DFT results

## La6Ag2SiGeS14 (P3)
SCAN results
formation energy: -1.83 eV atom⁻¹

## Pb5S3SeTe (No. 160)
DFT-LDA results
remark: doubtful: it includes the strain energy of another functional's geometry
formation energy: -0.52 eV atom⁻¹

## Li2BaSrF6 (No. 123)
GGA-PBE results
remark: doubtful: it includes the strain energy of another functional's geometry
formation energy: -3.43 eV atom⁻¹

## In2GaAl2As5 (No. 8)
GGA-PBEsol results
formation energy: -0.31 eV atom⁻¹

## strontium zinc oxysulfide (No. 63)
GGA-PBEsol results
formation energy: -1.85 eV atom⁻¹

## thorium triselenide (No. 11)
r²SCAN+D3(BJ) results
formation energy: -1.58 eV atom⁻¹

## Mg3Al2Cd2 (No. 8)
PET-OMat-S (machine-learned potential) results
formation energy: 0.01 eV atom⁻¹

## SiAs2O7 (No. 176)
SCAN results
remark: doubtful: it includes the strain energy of another functional's geometry
formation energy: -1.75 eV atom⁻¹

## CsCl-type HfCo
GGA-PBEsol results
formation energy: -0.40 eV atom⁻¹
experimental value: formation enthalpy -95 kJ/mol (experimental value quoted from Guo and Kleppa)

## WSeTe (No. 186), 2D form, 1 layer
GGA-PBE results
remark: doubtful: it includes the strain energy of another functional's geometry
formation energy: -0.29 eV atom⁻¹

## HfTi4N5 (No. 71)
GGA-PBE results
formation energy: -1.72 eV atom⁻¹

## La3YN4 (Pm-3m)
AM05 results
remark: doubtful: it includes the strain energy of another functional's geometry
formation energy: -1.34 eV atom⁻¹

## Sc2GaN3 (No. 139)
BLYP results
remark: doubtful: it includes the strain energy of another functional's geometry
formation energy: -1.16 eV atom⁻¹

## HfSnS2Se2 (Pm)
rev-vdW-DF2 results
remark: doubtful: it includes the strain energy of another functional's geometry
formation energy: -0.93 eV atom⁻¹

## Cs2BiSbO4 (No. 5)
MACE-MPA-0+D3(BJ) (machine-learned potential) results
remark: doubtful: it relaxed to a cell whose proportions differ from the given one's by over 8%
formation energy: -1.62 eV atom⁻¹

## HfTaC2 (R-3m)
GGA-PBE results
remark: doubtful: it includes the strain energy of another functional's geometry
formation energy: -0.90 eV atom⁻¹